First-principles data

[r2SCAN meta-GGA] orthorhombic Ni₂BeSi (No. 31): magnetic moment = 0.00 Bohr magnetons per atom
[PBEsol, at the ground state's structure] triclinic CaLa₅Si₁₂ON₂₁ (No. 1), site: La1: estimated EC − E_5d(Ce³⁺) = 0.85 eV
[r2SCAN meta-GGA] hexagonal Ti₂BN (No. 186), (10-10) surface plane: surface energy = 2.53 J/m^2
[r²SCAN+U] WSi2O6 (C2/c), neutral O vacancy: total magnetic moment change ΔM upon vacancy formation = 0.00 μ_B
[r2SCAN meta-GGA] Ba2PdSi (P21/m), (101) surface: WF = 2.32 eV
[r2SCAN meta-GGA] cubic ScAu₂Al (No. 225): B0 = 129 GPa
[r2SCAN meta-GGA] orthorhombic MgHf₂N₃ (No. 71): B0 = 237 GPa
[r²SCAN+rVV10] monoclinic Cs₂BiS₂ (No. 7): formation energy per atom = -1.01 eV atom⁻¹
[r2SCAN meta-GGA] cubic Ba₂TiTaO₆ (No. 225) (remark: the magnetic order is undecided): maximum local magnetic moment = 0.40 μ_B, magnetic polarization J = 0.07 T, magnitude of the spin polarization at the Fermi level = 26 %, energetic preference for ferromagnetism over the lowest-lying alternative ordering = 1 meV per magnetic atom
[r2SCAN meta-GGA] TlBa2Nb3O10 (Amm2): ρ_calc = 6.17 g/cm3, cohesive energy Ec = 6.27 eV atom⁻¹
[r²SCANh] hexagonal Ba₂CuRuO₆ (No. 194): calculated direct gap Eg^dir = 1.05 eV, ρ_calc = 6.77 g/cm3
[r2SCAN meta-GGA] cubic antiperovskite Na₃OCl: calculated band gap = 2.74 eV
[r²SCAN+rVV10] monoclinic CoTaTe₂ (No. 14): magnetic moment = 0.00 Bohr magnetons per atom
[r²SCAN+rVV10] monoclinic Li₃Ga₃SiTe₄Se₄ (No. 3): shear modulus of elasticity = 16 GPa, modulus of elasticity in tension = 42 GPa
[r2SCAN meta-GGA] orthorhombic Zr₂ZnSi₂ (No. 59): magnetic moment = 0.00 Bohr magnetons per atom
[r2SCAN meta-GGA] YCo4Ga (Cmmm): magnetic moment = 0.00 Bohr magnetons per atom [observed: YCo4Ga (alloy, P6/mmm): saturation moment per atom = 0.7167 μB (4 K, magnetisation to 9 T)]